Simulation summary

According to DFT-r2SCAN, hcp Re [P63/mmc] (+2.4% biaxial strain in the (0001) plane, other dimensions held) has a minimum optical phonon frequency ω_min at the Γ point (imaginary modes negative) of -59.62 cm^-1.
According to DFT-PBEsol, ε-zirconium(II) hydride (at 10 gigapascals) (remark: doubtful) has a Debye characteristic temperature from elastic data of 429.4 K.
At the PET-OMAD-S (machine-learned potential) level, hexagonal hafnium diboride shows a volume per atom of 9.8 Å^3/atom. As measured, HfB2 (P6/mmm) has a volume of 9.90 Å³/atom (diffraction).
At the TPSS level, fcc iridium shows a DOS within ~0.4 eV of EF of 0.970 states/eV per atom.
At the DFT-PBEsol level, B2 CaCd [Pm-3m] shows a volumetric mass density of 4.726 g/cm^3, a mean NN distance of 3.265 Å, a lattice parameter along the a axis of 3.770 Å and an average distance from the Ca site to its 8 nearest neighbors of 3.265 Å. Experiment gives it a = 3.83 Å (bcc).
According to DFT-PBEsol, α-B [R-3m] (-3% biaxial strain in the (0001) plane, other dimensions held) has a mean NN distance of 1.696 Å, a shortest B nearest-neighbour distance of 1.650 Å and a maximum distance from B to its first-shell neighbors of 1.901 Å.
According to DFT-HSE06, fluorite-type mercury difluoride has a calculated E_gap of 2.88 eV.
According to Stillinger-Weber (force field), cubic zinc monosulfide (-1.5% equibiaxial strain in (001)) has a volume per atom of 19.5 Å^3/atom. Measurements on unstrained ZnS (F-43m) find a volume of 20.51 Å³/atom (diffraction).
At the revPBE+D3(BJ) level, delafossite silver indium oxide [R3̄m, No. 166] shows a calculated Eg^dir of 1.058 eV. As measured, it has a smallest direct gap of 3.0 eV (3-layer polytype, powder, diffuse reflectance).
According to PBE+D4, fcc calcium metal [Fm3̄m, No. 225] has a calculated E_gap of 0.00 eV. Measurements on it find a band gap of 0 eV (fcc, a metal, no gap).
At the DFT (LDA) level, V [Im-3m] (at 8 GPa) shows a volume per atom of 12.2 Å^3/atom. In experiments on V (Im-3m) at ambient pressure, the volume is 13.86 Å³/atom (diffraction).
At the DFT-PBEsol level, aluminium thiophosphate [I4̄, No. 82] shows a minimum optical phonon frequency ω_min at the Γ point (imaginary modes negative) of 100.6 cm^-1, a lattice thermal conductivity (κxx + κyy + κzz)/3 at 300 K of 5.792 W/m-K, a lattice thermal conductivity κ⊥ (normal to c) at 300 K of 5.401 W/m-K, a κL,c(300 K) of 6.575 W/m-K, an isotopically pure lattice thermal conductivity κ_pure at 300 K, averaged over x, y and z of 5.834 W/m-K and a ⟨ε∞⟩ of 5.456.
According to DFT-r2SCAN, InB₃N₄ [P4̄3m, No. 215] has a Voigt-Reuss-Hill Poisson ratio ν_VRH of 0.276, a HV (empirical estimate) of 22.24 GPa, a longitudinal sound speed in the polycrystalline material of 9.542 km/s, a polycrystalline transverse sound velocity of 5.308 km/s and a Debye characteristic temperature from elastic data of 877.4 K.
According to DFT-r2SCAN, rock-salt TiN [Fm-3m] has an intrinsic resistivity at 300 K of 16.9 μΩ cm. In the lab, it shows a resistivity of 21.7 μΩ cm (face-centred cubic).
At the DFT-r2SCAN level, Pb2HgTe3 [P-3m1] shows a formation enthalpy of -0.32 eV/atom.
At the DFT-PBE level, fluorite-type LuH2 [Fm-3m] (at 4 GPa) shows a volume per atom of 10.1 Å^3/atom. As measured, LuH2 (Fm-3m) at ambient pressure has a volume of 10.62 Å³/atom (diffraction).